Measurements on NiP2 (C2/c) find a volume of 14.59 Å³/atom (diffraction). At the SCAN level, cubic NiP$_{2}$ in Pa$\bar{3}$, No. 205 shows a mean atomic volume of 13.2 Å3/atom.
At the r2SCAN+rVV10 level, FeC$_{6}$Ge$_{2}$N$_{6}$ in P$\bar{3}$, No. 147 (remark: doubtful: the cell's symmetry or starting geometry may have kept it from a lower structure) shows a calculated E$_{g}$ (direct) of 4.183 eV.
According to PET-OMAD-S (machine-learned potential), Nb$_{4}$Ga$_{2}$BC in P$\bar{3}$1m, No. 162 has a mean atomic volume of 14.5 Å3/atom.
At the PBEsol level, KLaIn$_{2}$Cl$_{6}$ in R3, No. 146 shows a Debye temperature Θ$_{D}$ from the average sound velocity of 109.4 K.